Benchmark for LaPdBi (F-43m)

Lattice constant a. Experiment gives 6.82 Å. Calculations give 6.888 Å with SCAN, 6.956 Å with GGA-PBE, 6.924 Å with r²SCAN, 6.836 Å with HSEsol, 6.784 Å with DFT-LDA, 6.843 Å with GGA-PBEsol, 7.082 Å with LAK, 6.888 Å with r²SCAN+rVV10, 6.908 Å with PBE0, 6.773 Å with HSE06+D3, 6.827 Å with revPBE+D3, 6.907 Å with HSE, 7.015 Å with rVV10 and 7.003 Å with revPBE.

Young's modulus. Experiment gives 83 GPa (half-Heusler, polycrystal, PEM). Calculations give 94.4 GPa with AM05, 78.7 GPa with revPBE, 94.9 GPa with GGA-PBEsol, 82.03 GPa with PET-OMAD-S (machine-learned potential), 75.9 GPa with BEEF-vdW, 104 GPa with HSEsol, 80.7 GPa with B3LYP, 95.5 GPa with HSE, 83.2 GPa with GGA-PBE, 97.1 GPa with PBE0, 97.3 GPa with MS2, 90 GPa with r²SCAN, 100 GPa with r²SCAN0 and 100 GPa with DFT-LDA.

Band gap. Measurements give 0.05 eV (polycrystal, thermal activation of resistivity above room temperature). Calculations give 0.27 eV with rev-vdW-DF2, 0.19 eV with BEEF-vdW, 0.48 eV with HSE, 0.30 eV with GGA-PBEsol, 0.36 eV with rSCAN, 0.38 eV with MS-B86bl, 0.25 eV with GGA-PBE, 0.37 eV with r²SCAN, 0.31 eV with MS2, 0.23 eV with HSE06 with spin-orbit coupling, 0.65 eV with r²SCANh, 1.03 eV with PBE0, 0.32 eV with DFT-LDA and 0.42 eV with SCAN.